At the BEEF-vdW level, ordered Mg0.2Cd0.2Hg0.6S [R3m] (-4.5% (10-10) biaxial strain, out-of-plane dimension fixed) shows an energy relative to the unstrained structure of 40.60 meV atom⁻¹ and an avg. in-plane stress (+ = tension) of -5.762 GPa.
At the r2SCAN+rVV10 level, Ta2VFeCo2 [C2/m] shows an average volume per atom of 13 Å³ per atom.
At the HSE06 level, Co4Al3Si4 [I-43m] shows a calculated band gap of 0.0 eV.
According to HSE06, Be2Mg2Se3Te [R3m] has a calculated band gap of 2.0 eV.
According to vdW-DF-C09, Zr3Mg2 [R-3m] has a frequency of the lowest Γ-point optical mode (negative values denote imaginary frequencies) of 96.59 1/cm.
According to rMS-RPBEl, ZnPtSr2 [Amm2] has an average volume per atom of 30 Å³ per atom.
At the BEEF-vdW level, Ti4C2GeCd [P-6m2] shows a density of electronic states g(E) within roughly 0.2 eV on either side of the Fermi level of 0.465 states/eV per atom.
According to HSE06, Al4IrRh3 [P4/mmm] has an E_f of -1.3 eV atom⁻¹.
According to WC, InAgTi [F-43m] has an average volume per atom of 21 Å³ per atom.
At the PET-OMat-S (machine-learned potential) level, Zn5MgTe6 [P3m1] shows an average volume per atom of 30 Å³ per atom.
At the r2SCAN50 level, lead sesquioxide [P21/c] shows a calculated smallest direct gap of 4.718 eV.
According to WC, trititanium aluminide [Pm-3m] (constrained to the Ti3In lattice) (remark: doubtful) has an average vF of 1.525 10⁵ m/s.
According to evGW0@r2SCAN, CdPb2O2I2 [C2/m] has a calculated band gap of 3.0 eV.
According to MACE-MPA-0 (machine-learned potential), InNiPdTi [F-43m] (remark: without LO-TO splitting) has a highest phonon wavenumber at q = 0 (without LO–TO splitting) of 169 1/cm.
At the r2SCAN+D3(BJ) level, bismuth sulfoiodide [P21/m] (constrained to the BiSBr lattice) shows a calculated band gap of 1.6 eV. Experimentally, unstrained BiSI (Pnma) has a band gap of 1.63 eV (band-edge photoluminescence peak at room temperature).
At the PBEsol level, CdN6 [C2] (under uniaxial strain of +2.4% in the [100] direction, other dimensions fixed) shows a frequency of the lowest Γ-point optical mode (negative values denote imaginary frequencies) of 47.69 1/cm, an average ε∞ of 3.417 and a n∞ (orientational average) of 1.849.
According to HSE06, Cu2SrS2 [P-3m1] has a calculated band gap of 2.2 eV.
According to r2SCAN, 3R-silver aluminate (applied [0001]–[11-20] shear of +1.5%) has an energy relative to the unstrained structure of 0.134 meV atom⁻¹ and a shear component of the stress tensor of 0.263 GPa.
According to PET-OMAD-S (machine-learned potential), CdCu4Sc [F-43m] has a frequency of the lowest Γ-point optical mode (negative values denote imaginary frequencies) of 104.9 1/cm.
According to r2SCAN+SOC, ZnPd3 [I4/mmm] has an average volume per atom of 15 Å³ per atom.
According to HSE06, In2BC2 [I4/mmm] has a density of electronic states g(E) within roughly 0.2 eV on either side of the Fermi level of 0.104 states/eV per atom, a Hill-averaged shear modulus GH of 63.81 GPa, a polycrystalline Young's modulus (Hill) of 162.6 GPa, a C11 of 215.7 GPa, a C12 of 65.93 GPa and a C13 of 36.09 GPa.
According to MACE-MPA-0 (machine-learned potential), GaPd3 [Pm-3m] has an average volume per atom of 15 Å³ per atom.
According to N12, Ca2PdZn2 [Immm] has an average volume per atom of 22 Å³ per atom.
At the PBE0-1/3 level, HfZnN2 [R-3m] shows an average volume per atom of 14 Å³ per atom.
According to PBEsol, CdB2PbO6 [R-3] (+2.4% (10-10) biaxial strain, out-of-plane dimension fixed) has a frequency of the lowest Γ-point optical mode (negative values denote imaginary frequencies) of 104.8 1/cm, an average ε∞ of 4.873 and a n∞ (orientational average) of 2.208.
According to PBEsol, ordered YNiGe0.5Si0.5 [P-6m2] has an E_f of -0.8 eV atom⁻¹.
At the r2SCAN level, tetragonal perovskite lead titanate (applied [110]–[001] shear of +4.5%) (remark: without LO-TO splitting) shows a highest phonon wavenumber at q = 0 (without LO–TO splitting) of 741 1/cm. Measurements on unstrained PbTiO3 (tetragonal, P4mm) find a highest zone-centre phonon of 794 cm⁻¹ (single crystal, A1(LO3) mode, Raman).
At the MACE-MPA-0 (machine-learned potential) level, SnPd6Ta [P4/mmm] shows an E_f of -0.5 eV atom⁻¹.
At the LDA level, MgCaS2 [P4/mmm] shows a total-energy difference E − E_R-3m of 48.92 meV atom⁻¹ and a reciprocal of the direction-averaged inverse hole effective mass of 0.432 m_e.
At the r2SCAN level, BaRh2GaAs [I4mm] (+0.5% biaxial strain in the (100) plane) shows a c of 12.16 Å, a density of 7.537 g/cm³, a nearest-neighbor distance averaged over all atoms of 2.630 Å, a shortest center-to-vertex distance in the Rh coordination polyhedron of 2.419 Å, a longest Rh–neighbour distance in the first coordination sphere of 2.460 Å and an ε⊥ (normal to the (100) plane) of -0.362 %.
At the PBEsol level, Al3Fe2 [I4/mmm] shows an average volume per atom of 12 Å³ per atom.
According to r2SCAN+D4, Mg2BaAs2O8 [R-3] (6 GPa) (remark: without LO-TO splitting) has a highest phonon wavenumber at q = 0 (without LO–TO splitting) of 928 1/cm.